{"compound": "rhombohedral RbBrF₂", "space_group": "R3̄m", "system": "lattice parameters set to CsBrF₂ values", "method": "HSE06", "bulk modulus [GPa]": 6}
{"compound": "Ni4In3Sn3", "space_group": "P2/c", "method": "HSE06", "formation energy [eV per atom]": -0.2}
{"compound": "tetragonal Pd₂Ni₂SbAs", "space_group": "P4mm", "method": "r2SCAN", "volume [Å³ per atom]": 15}
{"compound": "monoclinic Rb₂Cs₂TeSe", "space_group": "P2₁/m", "method": "PBEsol", "remark": "doubtful: it relaxed to a cell whose proportions differ from the given one's by over 8%", "volume [Å³ per atom]": 49}
{"compound": "Ta3NbW2Ru2", "space_group": "Pmm2", "method": "LDA", "calculated band gap [eV]": 0.0}
{"compound": "rhombohedral In₄CdSb₄Se", "space_group": "R3m", "method": "r2SCAN", "density [g/cm³]": 5.541, "mean distance to the nearest neighbour [Å]": 2.777, "lattice constant a [Å]": 4.598, "lattice constant c [Å]": 55.87, "mean distance from the In site to its 4 nearest neighbours [Å]": 2.813}
{"compound": "tetragonal Zn₄FeSc₂Ge₂", "space_group": "I4/mmm", "method": "r2SCAN", "bulk modulus [GPa]": 92}
{"compound": "orthorhombic Ga₃PdPt₂LaCa₂", "space_group": "Amm2", "system": "9 GPa", "method": "HSE12", "calculated band gap [eV]": 0.0}
{"compound": "triclinic H₃Se₂", "space_group": "P1", "system": "1 GPa", "method": "r2SCAN", "remark": "doubtful", "hole mass (harmonic mean over directions) [m_e]": 1.918}
{"compound": "orthorhombic Pt₃Pd₃Cr₂", "space_group": "Fmmm", "system": "spin polarization neglected", "method": "N12", "density of states within about 0.4 eV of the Fermi level [states/eV per atom]": 1.839}
{"compound": "Mg3Hg3Se4Te2", "space_group": "P3m1", "system": "at 3 GPa", "method": "r2SCAN0", "calculated band gap [eV]": 1.3}
{"compound": "hexagonal CoAuS₂", "space_group": "P6₃/mmc", "method": "MACE-MPA-0 (machine-learned potential)", "elastic constant C44 [GPa]": 21.20, "Poisson's ratio (Hill average)": 0.352, "longitudinal speed of sound in a polycrystal [km/s]": 4.131, "transverse speed of sound in a polycrystal [km/s]": 1.974, "elastic Debye temperature [K]": 256.1}
{"compound": "orthorhombic Ti₂TaC", "space_group": "Cmmm", "method": "MS2", "reflectance at 589 nm [%]": 51.72, "refractive index at 589 nm": 3.155, "extinction coefficient at 589 nm": 2.979, "refractive index at 193 nm": 1.650, "extinction coefficient at 193 nm": 2.261}
{"compound": "orthorhombic tungstia", "space_group": "Pbcn", "system": "4 GPa", "method": "r2SCAN+SOC", "calculated band gap [eV]": 1.9, "experiment": "WO3 (phase not stated) at ambient pressure: band gap 2.6 eV (direct)"}
{"compound": "Ba2UMnS6", "space_group": "Fm-3m", "system": "+1% uniaxial strain along [110]", "method": "HISS", "magnetic moment [μB per atom]": 0.5}
{"compound": "HfAlGe", "space_group": "Cmcm", "system": "+1.5% biaxial strain in the (001) plane", "method": "LDA (VWN)", "calculated band gap [eV]": 0.0}
{"compound": "monoclinic PdHf₂Si₂", "space_group": "C2/m", "method": "r2SCAN", "density [g/cm³]": 10.45, "mean distance to the nearest neighbour [Å]": 2.508, "lattice constant a [Å]": 10.18, "lattice constant b [Å]": 3.912, "lattice constant c [Å]": 9.418, "β of the conventional cell [°]": 118.3}
{"compound": "tetragonal Al₄Ni₂CoW", "space_group": "P4/mmm", "method": "r2SCAN", "density of states within about 0.2 eV of the Fermi level [states/eV per atom]": 0.360, "spin polarisation near the Fermi level [%]": -3.46, "largest spin moment on one atom [μB]": 1.335}
{"compound": "trigonal ScSiTe₃", "space_group": "P3̄1m", "method": "rVV10", "hole mass (harmonic mean over directions) [m_e]": 0.321, "shear modulus (Hill average) [GPa]": 16.65, "Young's modulus (Hill average) [GPa]": 41.68, "elastic constant C11 [GPa]": 74.88, "elastic constant C12 [GPa]": 19.06}
{"compound": "kesterite-type copper zinc tin sulphide", "method": "PBEsol", "volume [Å³ per atom]": 19, "experiment": "volume 20.02 Å³/atom (293 K, diffraction)"}
{"compound": "orthorhombic NiNbSi", "space_group": "Imma", "method": "PBEsol", "volume [Å³ per atom]": 13}
{"compound": "monoclinic YNa₂SbTe₄", "space_group": "P2/m", "method": "r2SCAN", "shear modulus (Hill average) [GPa]": 19.64, "Young's modulus (Hill average) [GPa]": 48.87, "Poisson's ratio (Hill average)": 0.244, "longitudinal speed of sound in a polycrystal [km/s]": 3.403, "transverse speed of sound in a polycrystal [km/s]": 1.980}
{"compound": "trigonal Zn₂Pb₂Se₃Te", "space_group": "P3m1", "method": "HSE06", "calculated band gap [eV]": 1.0}
{"compound": "rhombohedral AlBiO₃", "space_group": "R3c", "method": "vdW-DF-C09", "electron effective mass [electron masses]": 0.41}